| Compound | Space group | System | experimental value | Method | Remark | Result |
|---|---|---|---|---|---|---|
| Ba₂CuAuO₄ | P4/mmm | under biaxial strain of -1% in the (100) plane | - | PBEsol | doubtful | DOS near E_F (about ±0.2 eV) 0.634 states/eV per atom |
| InGa5NPBi4 | Pmm2 | - | - | HSE06 | - | DOS near E_F (about ±0.4 eV) 0.084 states/eV per atom |
| NaAsSe3 | C2/m | - | - | PBEsol | - | ΔE_f -0.33 eV per atom |
| TaNi2Si2 | I4/mmm | - | - | vdW-DF2 | - | lowest optical phonon frequency at Γ (imaginary shown as negative) 105.9 cm^-1 |
| CrB-type ZrSi | - | - | volume = 17.49 Å³/atom (diffraction) | PBEsol | - | cell volume per atom 17.2 A^3/atom |
| ordered Ba₀.₅Sr₀.₅Au₂ | C2/m | - | - | PBEsol | - | cell volume per atom 25.8 A^3/atom |
| Cu₂PbSeTe₂ | Cmc2₁ | - | - | PET-OMat-S (machine-learned potential) | - | modulus of rigidity (Hill average) 9.03 GPa; VRH Young's modulus 25.33 GPa; ν_H 0.403; polycrystalline longitudinal elastic wave velocity v_l 2.942 km/s; speed of sound (shear waves, polycrystal) 1.184 km/s; Debye temperature from elastic constants 130.3 K |
| 1T-TiS₂ | P3̄m1 | [11̄00]–[112̄0] shear strain: +3.6% | - | r2SCAN+D3(BJ) | - | lowest optical phonon frequency at Γ (imaginary shown as negative) 135.1 cm^-1 |
| BiSbSiO5 | Cm | - | - | HSE06 | - | computed bandgap 3.73 eV |
| Cs2RbI3 | P-3m1 | - | - | HSE06 | - | ΔE_f -1.74 eV per atom |
| Li₂AgPSe₃S | Cm | - | - | PBEsol | - | CBM effective mass 0.46 m₀ |
| ScPd₅Sb | P4/mmm | - | - | PBEsol | - | DOS near E_F (about ±0.2 eV) 0.209 states/eV per atom; modulus of rigidity (Hill average) 60.05 GPa; VRH Young's modulus 159.8 GPa; elastic constant C11 213.7 GPa; elastic constant C12 119.7 GPa; elastic constant C13 135.2 GPa |